Compound  Space group  System  Method  Remark  Result  measured
orthorhombic Be2ZnS2Se  Cmc21, No. 36  -  MACE-MPA-0 (machine-learned potential)  without LO-TO splitting  highest Γ-point phonon frequency 509 cm⁻¹  -
tetragonal Sc3IrRhGa  I4/mmm, No. 139  keeping the Sc3IrRhSn lattice  r2SCAN  -  mean NN distance 2.862 Å; average Ga-site bond length (12 nearest neighbors) 3.138 Å  -
rhombohedral La2AlTe  R-3m, No. 166  -  PBEsol  -  second-order elastic constant C13 46.43 GPa; second-order elastic constant C33 79.73 GPa; second-order elastic constant C44 45.94 GPa; Poisson's ratio from the Hill-averaged bulk and shear moduli 0.314; aggregate compressional wave velocity VP 3.784 km/s; vt (polycrystal) 1.972 km/s  -
trigonal Al2B2P3As  P3m1, No. 156  -  BLYP  -  atomic volume 17.4 Å3/atom  -
Mo2Re2S3Te5  P3m1  at 0.5 GPa  HSE03  -  largest single-site spin moment (m_max) 0.808 Bohr magnetons  -
tetragonal Ag2MnSiSe4  I-4, No. 82  -  PBEsol+SOC  -  total magnetic moment per atom 0.00 μB/atom  -
cubic CoPt3  Pm-3m, No. 221  biaxial ε∥ = -1%, (110) plane  AM05  -  electronic density of states near the Fermi level (within about 0.2 eV) 1.338 states/eV per atom; average electron speed at the Fermi level 3.430 10⁵ m/s; near-EF spin polarization -40.03 %; largest single-site spin moment (m_max) 1.873 Bohr magnetons; strain energy per atom 4.259 meV/atom; average in-plane stress (σxx + σyy)/2 (tensile > 0) -4.820 GPa  unstrained CoPt3 (Cu3Au type, Pm-3m): ordered moment = 1.64 μB (for Co, atomically ordered)
cubic Li2PtBr6  Fm-3m, No. 225  -  PBEsol  -  formation enthalpy -0.82 eV/atom  -
V6WFe  P4/mmm  -  PBEsol  -  electronic density of states near the Fermi level (within about 0.2 eV) 0.995 states/eV per atom  -
hexagonal Mo2InC  P63/mmc, No. 194  -  AM05  doubtful: it includes the strain energy of another functional's geometry  formation enthalpy -0.07 eV/atom  -
Cd2Hg2STe3  P3m1  +1% biaxial strain in the (0001) plane  r2SCAN+D4+SOC  -  strain energy per atom 1.503 meV/atom; average in-plane stress (σxx + σyy)/2 (tensile > 0) 0.736 GPa  -
tetragonal UCu2Si2  I4/mmm, No. 139  -  r2SCAN  -  electronic density of states near the Fermi level (within about 0.4 eV) 0.566 states/eV per atom; largest single-site spin moment (m_max) 2.340 Bohr magnetons  ordered moment = 2 μB (for U, neutron powder diffraction)
Cu3Sn  P63/mmc  +2.4% biaxial strain in the (11-20) plane  PBEsol  doubtful  refractive index at 589 nm 2.788; 589 nm extinction coefficient 4.366  -
cubic Fe4Ir8In3Ga  Pm-3m, No. 221  keeping the Fe4Co8In3Ga lattice  PBEsol+DMFT  -  maximum long-time d-shell magnetic moment in the paramagnetic phase 2.738 Bohr magnetons; largest instantaneous d-electron local moment 2.900 Bohr magnetons  -
tetragonal Mn2RuZnC  P4/mmm, No. 123  -  LDA  not the ground state  formation enthalpy 0.07 eV/atom  -
Li2CaAg2Bi2  R-3m  -  PET-OMAD-S (machine-learned potential)  -  second-order elastic constant C44 13.96 GPa; Poisson's ratio from the Hill-averaged bulk and shear moduli 0.292; aggregate compressional wave velocity VP 3.024 km/s; vt (polycrystal) 1.640 km/s; Debye temperature from elastic constants 193.2 K  -
CoPtFe6  P-6m2  -  rev-vdW-DF2  not the ground state  total magnetic moment per atom 2.24 μB/atom  -
hexagonal In2CoSn  P63/mmc, No. 194  -  r2SCAN  doubtful  formation enthalpy 0.23 eV/atom  -
trigonal NiCo4Pd  P3m1, No. 156  -  r2SCAN  -  electronic density of states near the Fermi level (within about 0.2 eV) 0.687 states/eV per atom; near-EF spin polarization -61.81 %; largest single-site spin moment (m_max) 2.049 Bohr magnetons  -
orthorhombic C8H10  Pbca, No. 61  biaxial ε∥ = -3%, (100) plane  PET-OMat-S+D3(BJ) (machine-learned potential)  -  atomic volume 9.2 Å3/atom  unstrained C8H10 (Pbca): volume = 9.77 Å³/atom (150 K, diffraction)
monoclinic Co2MnNi6  C2/m, No. 12  -  PBEsol  -  formation enthalpy 0.01 eV/atom  -
tetragonal Zr2MnCd  P4/mmm, No. 123  P = 7.5 GPa  PBEsol  -  atomic volume 17.3 Å3/atom  -
orthorhombic Nb2CoAl3  Cmmm, No. 65  -  PBEsol  -  theoretical band gap Eg 0.00 eV  -
1T-moly disulfide  -  -  LDA  -  electronic density of states near the Fermi level (within about 0.2 eV) 0.429 states/eV per atom; average electron speed at the Fermi level 3.821 10⁵ m/s  -